Calculations on FeSi-type ReSi with DFT-LDA yield an average volume per atom of 13.4 Å³ per atom. As measured, ReSi (P213) has a volume of 13.61 Å³/atom (diffraction). With r²SCAN, we obtain for ordered Mg0.2Cd0.4Zn0.4O in Imm2 an average volume per atom of 13.4 Å³ per atom. With r²SCAN, we obtain for OsCsF6 in R-3m an average volume per atom of 18.6 Å³ per atom. Calculations on Nb2Si3C5 in P3m1 with HSE yield an average volume per atom of 11.8 Å³ per atom. Calculations on RhSi in P21/c with r²SCAN+SOC yield an average volume per atom of 13.2 Å³ per atom. As measured, it has a volume of 13.04 Å³/atom (diffraction). With CHGNet 0.3.0 (machine-learned potential), we obtain for ilmenite-type NbLiO3 in R-3 an average volume per atom of 11.7 Å³ per atom. Experiment gives it a volume of 11.26 Å³/atom (diffraction). Calculations on Pb4SbBiO in I4mm with AM05 yield an average volume per atom of 28.4 Å³ per atom. Calculations on ScLa2Zn3 in P4/mmm with HSE yield an average volume per atom of 24.0 Å³ per atom.